With GGA-PBEsol, we obtain for a neutral O monovacancy (site 2 of 3) in Pb2TeO5 (space group C2/c) (supercell of 32 atoms) an average outward displacement of the defect's nearest neighbors of -0.116 Å and a displacement d_max of the most displaced host atom of 0.424 Å.
With MACE-MPA-0 (machine-learned potential), we obtain for the ordered Zr1.5Ti0.5N (010) surface (space group Amm2) (film thickness 15.4 Å) a surface energy of 1.92 J/m2.
Calculations on the (100) surface of NiAl2 (space group C2/m) (12.6 Å film) with GGA-PBEsol yield an average nearest-neighbor distance of 2.489 Å, a geometric slab thickness excluding atomic radii of 11.01 Å and a shortest interatomic distance of 2.447 Å.
Calculations on the (11-20) surface of Cd5S4Se (space group R3m) (4.2 Å film) with HSE06@PBE yield an electron affinity (EA) of 3.69 eV.
Calculations on the LaSiGeTaO8 (100) surface (space group I-4m2) (film thickness 3.5 Å) with HSE06@PBE yield an electron affinity (EA) of 3.95 eV.
With r2SCAN+D3(BJ), we obtain for a neutral S monovacancy (site 2 of 5) in Hf3S5Se (space group P3m1) (supercell of 36 atoms) (remark: doubtful: the moment doesn't fit the electron count, so bands are partly filled on this k-mesh) a total magnetic moment per cell of 1.21 μB and a max. atomic spin moment ms of 0.155 μB.
With CHGNet 0.3.0+D3(BJ) (machine-learned potential), we obtain for Zn6Mg6S5ClSe6 (space group P3m1) (intermediate pair configuration) an E(pair) − E(isolated defects) of 0.258 eV.
With MS2, we obtain for a P-for-Si substitution in carborundum (space group R3m) (-1% (111) epitaxial strain, dopant fraction 1/16) (remark: doubtful: it includes the strain energy of another functional's geometry) a ΔE_sub of 1.60 eV.
Calculations on GeSiO4 (space group P21) with GGA-PBE (remark: doubtful) yield a hole effective mass (harmonic mean over directions) of 2.884 m_e.
Calculations on a Zr-for-Ta substitution in TaSiAs (space group P4/nmm) (x_Zr = 25%) with LAK yield a mean density of states in a window of roughly ±0.4 eV centred on EF of 0.224 states/eV per atom.
Calculations on the Bi3Pt2Sb (0001) surface (space group R-3) (film thickness 11.9 Å) with LDA (remark: doubtful: it includes the strain energy of another functional's geometry) yield a surface energy of 1.25 J/m2.
Calculations on a Fe-for-vanadium substitution (6-fold site) in V2SbTeS (space group P2_1/m) (x_Fe = 25%) with GGA-PBE yield a mean density of states in a window of roughly ±0.4 eV centred on EF of 0.647 states/eV per atom, a near-EF spin polarization of -1.96 %, a total magnetic moment per cell of 2.023 μB and a max. atomic spin moment ms of 1.070 μB.
With PBE+D3(BJ), we obtain for Pt3TaS2Se6 (space group Pm) a lattice parameter along the a axis of 8.229 Å, a unit cell dimension b of 3.613 Å and a lattice parameter c of 8.261 Å.
With HSE, we obtain for the HgGeSe2 (100) surface (space group Pmn2_1) (film thickness 7.8 Å) a valence band maximum below the vacuum level of 5.98 eV.
With GGA-PBEsol, we obtain for the InNi2Zr2 (100) surface (space group P4/mbm) (film thickness 7.1 Å) a surface energy of 2.12 J/m2.
With SevenNet-l3i5 (machine-learned potential), we obtain for AlGa2SbAs2 (space group I-4m2) a volume of 25.6 Å^3/atom.
Calculations on the (110) facet of sellaite (magnesium difluoride) (film thickness 13.1 Å) with r2SCAN+D4 yield a valence band maximum below the vacuum level of 9.37 eV.
Calculations on the C16 NiZr2 (101) surface (film thickness 10.2 Å) with r²SCAN yield a mean density of states in a window of roughly ±0.2 eV centred on EF of 1.077 states/eV per atom.
Measurements on Bi2MnSe4 (C2/m) find an ordered moment of 3.45 μB (single crystal, for Mn, 4.2 K, single-crystal neutron diffraction). With r²SCAN, we obtain for Bi2MnSe4 (space group P-1) (remark: not the ground state) a max. atomic spin moment ms of 4.324 μB.
With PBEsol+SOC, we obtain for Sn3AlWTi (space group Cc) a calculated band gap of 0.00 eV.
With PBEsol+D3(BJ), we obtain for a sheet of GeSSe (space group P3m1) (1 layer) a cleavage energy of 0.58 J/m2.
With GGA-PBE, we obtain for Co3FeAl2 (space group P-3m1) (remark: doubtful: it includes the strain energy of another functional's geometry) a FeCo–AlCo mixing energy (Pm-3m endmembers as reference) of -7.060 meV per atom.
Calculations on B6AsN5 (space group P31m) with WC (remark: doubtful: it includes the strain energy of another functional's geometry) yield a BAs–BN mixing energy (P63mc endmembers as reference) of 422.2 meV per atom.
With GGA-PBEsol, we obtain for the NiPdSi2 (001) surface (space group P2_1/m) (film thickness 11.7 Å) an average nearest-neighbor distance of 2.310 Å, a geometric slab thickness excluding atomic radii of 10.46 Å and a shortest interatomic distance of 2.264 Å.
Calculations on Si2CGe (space group P-4m2) with GGA-PBEsol yield a mean density of states in a window of roughly ±0.4 eV centred on EF of 0.202 states/eV per atom.
Calculations on Al3Ga2InAs2P4 (space group Cm) with GFN1-xTB (tight binding) yield a highest zone-center phonon frequency of the computed cell of 385.1 1/cm and an InGa2Al3As6–InGa2Al3P6 mixing energy (Cm endmembers as reference) of -23.95 meV per atom.
Calculations on SnGe2SeTe2 (space group P3m1) with GGA-PBE yield a lattice parameter along the a axis of 4.231 Å and a lattice parameter c of 10.91 Å.
With HSE, we obtain for a free-standing 2D crystal of aluminium phosphide a valence band maximum below the vacuum level of 5.82 eV.
Calculations on PdPtSi (space group P-62m) with MS2 (remark: doubtful: it includes the strain energy of another functional's geometry) yield a formation enthalpy of -0.67 eV per atom.
Calculations on Ga2AlPAs2 (space group Cm) with r²SCAN yield a hole effective mass (harmonic mean over directions) of 0.209 m_e.
Calculations on a F-for-O substitution (5-fold site) in Be3BaO4 (space group P-62c) (site fraction 1/32) with r²SCAN yield a total magnetic moment per cell of 1 μB and a max. atomic spin moment ms of 0.030 μB.
Calculations on a free-standing 2D crystal of gamma-zinc dichloride (layer count 1) with PET-OMAD-S+D3(BJ) (machine-learned potential) yield a cleavage energy of 0.26 J/m2.